## Ag (100) contact to monolayer antimonene
r2SCAN+rVV10 with HSE06 band edges results
remark: this method failed a lab check: a barrier's change between two contacts, against spectra
electron barrier: 0.647 eV
hole barrier: 0.823 eV

## YMg (100) [Pm-3m]/TiN (100) [Fm-3m] stack
r2SCAN+rVV10 results
work of separation: 1.79 J/m²
shortest distance across: 2.36 Å
contact potential: 0.217 eV

## F-43m YPtSb(110) on F-43m AlP(110)
r2SCAN+rVV10 with HSE06 band edges results
valence offset (film less substrate): 1.24 eV
conduction offset (film less substrate): -0.379 eV

## CdP$_{2}$ in Pna2$_{1}$
r2SCAN+rVV10 results
volume: 23.1 Å³/atom
experimental value: volume 23.07 Å³/atom (diffraction)

## PbSb$_{2}$O$_{6}$ (11-20) [P-31m]/CaF$_{2}$ (110) [Fm-3m]
r2SCAN+rVV10 with HSE06 band edges results
valence offset (film less substrate): 2.96 eV
conduction offset (film less substrate): -3.31 eV

## SmSI (0001) [R-3m]/MoTe$_{2}$ (0001) [P6$_{3}$/mmc] stack
r2SCAN+rVV10 results
work of separation: 0.206 J/m²
shortest distance across: 3.84 Å
interface dipole: -0.0985 eV

## OsAs$_{2}$ (001) [Pnnm]/CuInS$_{2}$ (101) [I-42d] stack
r2SCAN+rVV10 results
work of separation: 1.47 J/m²
shortest distance across: 2.24 Å
interface dipole: -0.424 eV

## ZrGeO$_{4}$ (001) [I4$_{1}$/a] covered by Ta (110) [Im-3m], coincidence cell 2
r2SCAN+rVV10 with HSE06 band edges results
remark: this method failed a lab check: a barrier's change between two metals on one substrate
electron barrier: 1.32 eV
hole barrier: 4.50 eV

## interface of BaTi$_{0.25}$Zr$_{0.75}$O$_{3}$ with BaTiO$_{3}$, coherently strained to (001)-oriented PbSnO$_{3}$
a dielectric-dependent hybrid + SOC results
hole barrier from the first layer into the second: -0.628 eV
computed first layer's gap: 4.38 eV
computed second layer's gap: 3.06 eV

## F-43m InP(110) on P63/mmc CuAlO2(10-10), fit 2
r2SCAN+rVV10 results
work of separation: 0.667 J/m²
shortest distance across: 2.15 Å
interface dipole: 0.523 eV

## Ta$_{3}$Hf/amorphous HfO$_{2}$
DFT (r2SCAN) results
remark: a learned potential made the glass; this method failed a lab check: effective work function on HfO₂
effective work function: 3.57 eV

## PtGeSe (010) [Pca2$_{1}$]/Cu$_{2}$HgSiTe$_{4}$ (001) [I-42m]
r2SCAN+rVV10 with HSE06 band edges results
valence offset (film less substrate): -0.0803 eV
conduction offset (film less substrate): 0.124 eV

## PbTiO$_{3}$ (100) [P4mm]/AgCuS (010) [Cmcm] stack
r2SCAN+rVV10 results
work of separation: 0.496 J/m²
shortest distance across: 2.58 Å
interface dipole: 0.675 eV

## TiAl$_{3}$ (112) [I4/mmm]/Re (10-11) [P6$_{3}$/mmc] stack
r2SCAN+rVV10 results
work of separation: 5.06 J/m²
shortest distance across: 2.60 Å
contact potential: -0.908 eV

## interface of GaSb with Ga$_{0.9375}$In$_{0.0625}$Sb, coherently strained to (001)-oriented GaSb
HSE06 + SOC results
electron barrier from the first layer into the second: -0.0691 eV
hole barrier from the first layer into the second: -0.0208 eV
computed first layer's gap: 0.589 eV
computed second layer's gap: 0.499 eV

## Mo0.75W0.25Te2 on ZrSeS
HSE06 with r2SCAN's spin-orbit shift results
remark: unreliable, as it has next to no gap
computed lower sheet's gap: 1.38 eV
computed upper sheet's gap: 1.33 eV

## P-3m1 CaMg2Sb2(0001) on F-43m AgI(111)B
r2SCAN+rVV10 results
work of separation: 0.701 J/m²
shortest distance across: 2.80 Å
interface dipole: -0.793 eV

## film of TiN (001) on YF$_{3}$ (111)
r2SCAN+rVV10 with HSE06 band edges results
electron barrier: 2.52 eV

## interface of K$_{0.5}$Ag$_{0.5}$Ta$_{0.5}$Nb$_{0.5}$O$_{3}$ with PbTiO$_{3}$, coherently strained to (001)-oriented K$_{0.5}$Ag$_{0.5}$Ta$_{0.5}$Nb$_{0.5}$O$_{3}$
a dielectric-dependent hybrid + SOC results
hole barrier from the first layer into the second: -0.819 eV
computed first layer's gap: 3.11 eV
computed second layer's gap: 2.42 eV

## AuAl2 on In2AsP(110)
r2SCAN with HSE06 band edges results
remark: this method failed a lab check: a barrier's change between two contacts on one III–V crystal; this method failed a lab check: a barrier's change between two nitrides or other such compounds on Si or Ge
electron barrier: -0.189 eV
hole barrier: 0.940 eV

## Al (111) [Fm-3m]/TaS$_{2}$ (0001) [P6$_{3}$/mmc] stack
r2SCAN+rVV10 results
work of separation: 1.12 J/m²
shortest distance across: 2.48 Å
contact potential: -1.92 eV

## Cu$_{15}$Si$_{4}$ (100) [I-43d]/TaNi$_{3}$ (010) [Pmmn] stack
r2SCAN+rVV10 results
work of separation: 4.25 J/m²
shortest distance across: 2.20 Å
contact potential: -0.0317 eV

## Pb (100) contact to monolayer arsenene
r2SCAN+rVV10 results
unrelaxed work of separation: 0.343 J/m²
spacing: 3.20 Å
work function of the contact: 3.98 eV
change of vacuum level on adding the sheet: 0.225 eV

## C (110) [Fd-3m]/GeO$_{2}$ (110) [P4$_{2}$/mnm] stack
r2SCAN+rVV10 results
shortest distance across: 1.38 Å